Formula; Space group; System; Theory; Remark; Atomic volume [Å^3/atom]; experiment
MgB2GeN4; I-42m; at 16 GPa; TM; -; 8; -
ordered In0.25Al0.75As0.25Sb0.75; R3m, #160; -; HSE06 hybrid DFT; -; 29; -
Al3CuNi2; Cmmm, #65; at p = 20 GPa; DFT (PBEsol); -; 11; -
HfZrMo4; F-43m; -; PET-OMat-S (machine-learned potential); -; 18; -
CuPt2Ir; Pmmm, #47; -; r2SCAN meta-GGA; -; 14; -
Ru2MoTi3; P4/mmm, #123; -; TM; -; 15; -
ordered Mg0.5Cd0.25Zn0.25S; R3m, #160; -; r2SCAN+D4; -; 18; -
CdScLaMg; F-43m, #216; -1% strain applied along the [100] axis; HSE06 hybrid DFT; -; 27; -
ordered MoGe0.5Si1.5; P4/mmm, #123; -; HSE06 hybrid DFT; -; 14; -
ordered PbSe0.8Te0.2; R-3m, #166; -; HISS; -; 30; -
PbGa2Te4; C2/m, #12; -; HSE12s; -; 35; -
In2Te5; I4/m, #87; -; r2SCAN meta-GGA; -; 36; In2Te5 (C2/c): volume 35.19 Å³/atom (diffraction)
CrAu4; C2/m; +1.5% biaxial strain in the (001) plane; SevenNet-l3i5 (machine-learned potential); -; 18; -
IrTa; P4/mmm, #123; -; MS2; -; 16; IrTa (Pmma): volume 15.47 Å³/atom (diffraction)
AlPd2Y; P63/mmc, #194; -; DFT (PBEsol); -; 18; -
ordered Si2.5Ge1.5C; R3m, #160; at p = 2 GPa; DFT (PBEsol); -; 16; -
Hg4Se2STe; Pm; -; DFT (PBEsol); -; 29; -
C3BrN; P21/m, #11; at p = 2 GPa; r2SCAN+rVV10+SOC; -; 16; -
SrCu; R-3m; -2% uniaxial strain along [0001]; r2SCAN meta-GGA; -; 31; -
GaMo6Ge; Pm-3, #200; -; TM; -; 15; -
Ti2MgO5; Pmmn, #59; -; PET-MAD-S 1.6 (machine-learned potential); -; 12; Ti2MgO5 (Cmcm): volume 11.37 Å³/atom (diffraction)
Pd2Ta; Cmcm, #63; +0.8% isotropic strain within the (001) plane; HSE06 hybrid DFT; doubtful; 16; unstrained Pd2Ta (Immm): volume 15.36 Å³/atom (diffraction)
ZnSiN2; I-42d, #122; +1% isotropic strain within the (001) plane; r2SCAN meta-GGA; -; 10; -
ordered TiSe1.25Te0.75; P3m1, #156; -; rVV10; -; 25; -
Nb2W3Ta; Cmm2, #35; -; HSE06 hybrid DFT; -; 17; -
L12 Pd3Pt; -; -2% isotropic strain within the (001) plane; SCAN; -; 15; -
Ni2AgAu3; P4/mmm, #123; -; HSE06 hybrid DFT; doubtful: the cell isn't fully relaxed; 16; -
Sc2MgO; R3m, #160; -; DFT (PBEsol); -; 17; -
ordered AlP0.5Sb0.5; P3m1, #156; -; GAM; -; 25; -
CdO; R3m, #160; +2% strain applied along the [0001] axis; DFT (PBEsol); -; 16; unstrained CdO (Fm-3m): volume 12.94 Å³/atom (diffraction)
HfSeH2; R-3m, #166; -1% isotropic strain within the (0001) plane; HSE06+D3; -; 12; -
Ir3CuAl4; P4/mmm; -; DFT (PBEsol); -; 13; -